Task: estimate the an independent-particle absorption spectrum with spin-orbit coupling (r2SCAN, with HSE06's shift) result for half-Heusler LiZnSb (gap: HSE06, wavelength: 2000, thickness: 500).
Answer: calculated absorption onset offset E_onset − E_g including SOC 0.66 eV, SOC-included refractive index at a wavelength of 2000 nm 3.71 and optical birefringence at λ = 2000 nm with spin-orbit interaction 0.000

Task: estimate the Boltzmann equation in PET-OMat, on a structure that the potential relaxed and DFT didn't result for arsenopyrite-type RuSbTe in P2₁/c (temperature: 300).
Answer: mean LTC at 300 K (phonon Boltzmann equation, machine-learned force field) 16.29 W m⁻¹ K⁻¹, largest principal value of the lattice thermal conductivity tensor at 300 K (machine learning interatomic potential, phonon BTE) 17.00 W m⁻¹ K⁻¹, lowest principal lattice thermal conductivity (LTC) at 300 K from a phonon BTE calculation with a machine learning potential (MLP) 15.67 W m⁻¹ K⁻¹, κ_ph anisotropy ratio (max/min, 300 K, MLFF + BTE) 1.08, Tr(κ_L)/3 of the isotope-pure crystal at 300 K from the phonon Boltzmann equation with an ML interatomic potential 17.15 W m⁻¹ K⁻¹ and average phonon linewidth-to-frequency ratio at 300 K from the Boltzmann transport equation with a machine-learned interatomic potential 0.3 %

Task: estimate the r²SCAN result for tetragonal cesium potassium hafnium oxide (CsKHfO₃) in I4mm.
Answer: volume 19.0 Å^3/atom

Task: estimate the r2SCAN+rVV10 with independent particles and r2SCAN+rVV10's gap result for rhombohedral sodium barium arsenide (Na₄BaAs₂) in R3̄m.
Answer: ε_∞ (IPA) 7.98 and polarization anisotropy of the absorption onset 0.04 eV

Task: estimate the r²SCAN result for monoclinic platinum osmium sulfide (Pt₂OsS₆) in C2/m (remark: the magnetic order is undecided).
Answer: maximum local moment m_max 0.09 μB, J_s 0.03 T, magnitude of the spin polarisation of the Fermi-level density of states 21 % and energy gain of the FM state over the most stable alternative spin configuration 2 meV per magnetic atom

Task: estimate the r2SCAN, of the electrons alone, at long wavelengths result for κ-Ga₂O₃ in Pna2₁.
Answer: refraction index 1.972 and Δn 0.026
Measurements on Ga2O3 (Pna21) find a refractive index of 1.98 (film, 273 nm, at 633 nm, spectroscopic ellipsometry).

Task: estimate the r²SCAN result for hexagonal magnesium gallium boride (Mg₂GaB₂) in P6₃/mmc.
Answer: minimum plasma frequency over polarization directions 4.16 eV

Task: estimate the a thermal average over PBEsol's bands (fitted to HSE06's, with spin-orbit coupling) result for trigonal Ag₂ZnTeI₂ in P3m1 (carriers: electrons).
Answer: electron conductivity mass m*_c from the HSE06 band structure 0.163 m_0

Task: estimate the r²SCAN result for orthorhombic magnesium gallium selenide (Mg₂Ga₂Se₅) in Imm2.
Answer: average energy of the polar LO modes 32 meV

Q: What does r2SCAN+rVV10, for the best-conducting or the mean polarisation give for Hg3B2F7 in R-3m?
A: The ħω_p of the lowest plasmon (most conductive polarisation or polarisation average) is 2.48 eV.

Q: What does r2SCAN+rVV10 give for monoclinic LiSCN in C2/m?
A: The volume is 16.9 Å^3/atom.

Q: What does r2SCAN, of the electrons alone, at long wavelengths give for rhombohedral potassium yttrium sulfide (KYS₂) in R3̄m?
A: The refraction index is 2.102 and the Δn is 0.244.

Q: What does PBE give for cubic intermetallic Ca₂PdIn in Fm3̄m?
A: The E_f is -0.49 eV atom⁻¹.

Task: estimate the r2SCAN+rVV10 result for tetragonal Th₂Sb₂TeSe in P4mm.
Answer: volume 28.4 Å^3/atom

Q: What does PBEsol, quasi-harmonic to first order give for trigonal BaSi₂ in P3̄m1?
A: The PBEsol coefficient of linear thermal expansion (CLTE) at 300 K, averaged over the three axes is 10.7 ppm/°C, the DFT-PBEsol average linear TEC in the range 300–1000 K is 11.5 ppm/°C, the PBEsol Grüneisen parameter γ at 300 K is 1.13 and the PBEsol temperature derivative of pressure at constant volume at 300 K is 1.76 MPa/K.
As measured, BaSi2 (Pnma) has a linear thermal expansion coefficient of 8.2 10⁻⁶/K (293 to 923 K).

Q: What does r2SCAN+rVV10 give for rhombohedral silver scandium telluride (AgScTe₂) in R3̄m (remark: without LO-TO splitting)?
A: The highest-frequency Γ mode without LO–TO splitting is 226 1/cm.